| Crystal | Space group | Case | Theory | Result | observed |
|---|---|---|---|---|---|
| Cr3MnGaAl | P4mm, #99 | - | DFT (PBE) | formation enthalpy -0.10 eV atom⁻¹ | - |
| La4O4SSe | P2/m, #10 | +1.2% biaxial strain in the (001) plane | DFT (PBEsol) | first-shell Se bond distance (max.) 3.104 Å; out-of-plane strain ε_⊥ for the (001) orientation -1.067 % | - |
| L11 PtCu | R-3m, #166 | +1% uniaxial strain along [0001] | DFT (PBE) | unit-cell edge length a 2.729 Å; c 13.13 Å; theoretical density 15.21 g/cm^3; mean NN distance 2.697 Å; shortest Cu–neighbor distance in the first coordination shell 2.697 Å; first-shell Cu bond distance (max.) 2.729 Å | unstrained PtCu (L1_1 (rhombohedral, ordered), R-3m): a = 2.7, c = 12.9 Å; unstrained PtCu (hongshiite, R-3m): density 15.75 g/cm³ |
| InGa2N3 | I-4m2, #119 | +1% biaxial strain in the (001) plane | GW (G0W0@PBE) | calculated energy band gap 1.37 eV | - |
| wurtzite InAs | P63mc | -1.5% biaxial strain in the (0001) plane | hybrid DFT (HSE06) | calculated energy band gap 0.00 eV | InAs (wurtzite, P63mc): band gap 0.44 eV (nanostructure, 300 K, polarized photocurrent spectroscopy) |
| ordered Hf0.5Zr0.5N | P-6m2, #187 | +2.4% uniaxial strain along [0001] | PET-MAD-S 1.6 (machine-learned potential) | cell volume per atom 12.0 Å³/atom | - |
| Ba3Ti2O7 | Fmm2, #42 | +1% biaxial strain in the (001) plane | r²SCAN+rVV10 | electron band mass 0.96 m0 | - |
| CdZn5O6 | P3m1, #156 | at 8 GPa | DFT (PBE) | cell volume per atom 12.4 Å³/atom | - |
| 1T-SnSe2 | P-3m1, #164 | -2% biaxial strain in the (0001) plane | HSE06@PBE | calculated energy band gap 1.00 eV | unstrained SnSe2 (1T layered hexagonal (trigonal), P-3m1): band gap 1.0 eV (optical absorption) |
| MgZnHf2O6 | R3, #146 | +1% biaxial strain in the (11-20) plane, other dimensions held | DFT (PBEsol) | strain energy per atom 2.473 meV atom⁻¹; avg. in-plane stress (+ = tension) 3.830 GPa | - |
| Co3Cu | Cmmm, #65 | - | WC | magnetic moment per atom 1.23 Bohr magnetons per atom | - |
| La2ScAlO6 | C2/m, #12 | on the lattice of La2LuAlO6 | DFT (LDA) | calculated direct gap E_g,dir 4.067 eV | - |